{"formula": "indium gallium aluminum oxide InGa2AlO6", "sg": "No. 146", "case": "+3% uniaxial strain along [1-100]", "xc": "PBE0@PBE", "calculated band gap [eV]": 4.8}
{"formula": "ilmenite-type LiNbO3", "sg": "No. 148", "xc": "GW (G0W0 from PBE)", "calculated band gap [eV]": 5.7, "experiment": "LiNbO3 (R3c): band gap = 4.0 eV (approximate)"}
{"formula": "BaEuAl8", "sg": "Cmmm", "xc": "DFT (PBE)", "calculated band gap [eV]": 0.0}
{"formula": "magnesium cadmium calcium selenide Mg2CdCaSe4", "sg": "No. 8", "case": "+1% biaxial strain in the (001) plane", "xc": "PBE+D3(BJ)", "calculated band gap [eV]": 1.9}
{"formula": "AlB2N2P", "sg": "No. 156", "xc": "SCAN", "calculated band gap [eV]": 0.3}
{"formula": "BInN2", "sg": "No. 160", "xc": "DFT (PBE)", "calculated band gap [eV]": 0.8}
{"formula": "ordered In0.625Ga0.375Te", "sg": "No. 5", "xc": "HSE06@PBE", "calculated band gap [eV]": 0.5}
{"formula": "iridium platinum nickel silicide Ir2PtNiSi4", "sg": "No. 6", "case": "-2% biaxial strain in the (001) plane", "xc": "DFT (PBEsol)", "calculated band gap [eV]": 0.0}
{"formula": "indium gallium aluminum antimonide InGa3Al2Sb6", "sg": "No. 8", "case": "-2.4% uniaxial strain along [010], other dimensions held", "xc": "DFT (PBEsol)", "calculated band gap [eV]": 0.2}
{"formula": "gold iodide AuI", "sg": "No. 63", "xc": "r2SCAN meta-GGA", "calculated band gap [eV]": 0.0}
{"formula": "indium sulfide In2S3", "sg": "No. 167", "case": "+3% biaxial strain in the (11-20) plane, other dimensions held", "xc": "PBE+D3(BJ)", "calculated band gap [eV]": 0.2, "experiment": "unstrained In2S3 (I41/amd): band gap = 2.1 eV"}
{"formula": "W3Mo5N8", "sg": "P-6m2", "case": "-1.5% biaxial strain in the (0001) plane", "xc": "r2SCAN meta-GGA", "calculated band gap [eV]": 0.0}
{"formula": "GaHO2", "sg": "No. 58", "xc": "HSE06@PBE", "calculated band gap [eV]": 5.1, "experiment": "GaHO2 (Pnma): band gap = 5.27 eV (film)"}
{"formula": "lithium tantalum niobium oxide Li2TaNbO6", "sg": "No. 148", "case": "+1.6% uniaxial strain along [0001]", "xc": "HSE06@PBE", "calculated band gap [eV]": 4.9}
{"formula": "gamma′-CFe4", "case": "+0.8% uniaxial strain along [110]", "xc": "AM05", "calculated band gap [eV]": 0.0}
{"formula": "Ba2YNbO6", "sg": "Fm-3m", "case": "-1.5% biaxial strain in the (110) plane", "xc": "HSE06@PBE", "calculated band gap [eV]": 4.8, "experiment": "unstrained Ba2YNbO6 (Fm-3m): band gap = 3.8 eV (powder, diffuse reflectance)"}
{"formula": "barium vanadium sulfide BaVS3", "sg": "No. 194", "case": "on the lattice of BaZrS3", "xc": "HSE06+D3(BJ)", "calculated band gap [eV]": 0.0}
{"formula": "silver lithium niobium oxide AgLiNb2O6", "sg": "No. 146", "case": "on the lattice of NaLiNb2O6", "xc": "PBEsol0", "calculated band gap [eV]": 4.2}
{"formula": "TaWS2Se2", "sg": "P3m1", "case": "-1.5% biaxial strain in the (0001) plane", "xc": "DFT-LDA", "calculated band gap [eV]": 0.0}
{"formula": "PbS4Si", "sg": "No. 115", "xc": "GW (G0W0 from PBE)", "calculated band gap [eV]": 1.3}
{"formula": "ordered Hf0.25Ti0.75O2", "sg": "No. 38", "xc": "DFT (PBEsol)", "calculated band gap [eV]": 2.9}
{"formula": "ScGa2AlO6", "sg": "R3", "xc": "GW (G0W0 from PBEsol)", "calculated band gap [eV]": 6.1}
{"formula": "Ge2NbNiSi2", "sg": "No. 22", "case": "on the lattice of HfNiGe2Si2", "xc": "DFT-LDA", "calculated band gap [eV]": 0.0}
{"formula": "Zn2SeS", "sg": "P-4m2", "xc": "DFT (PBEsol)", "calculated band gap [eV]": 1.5}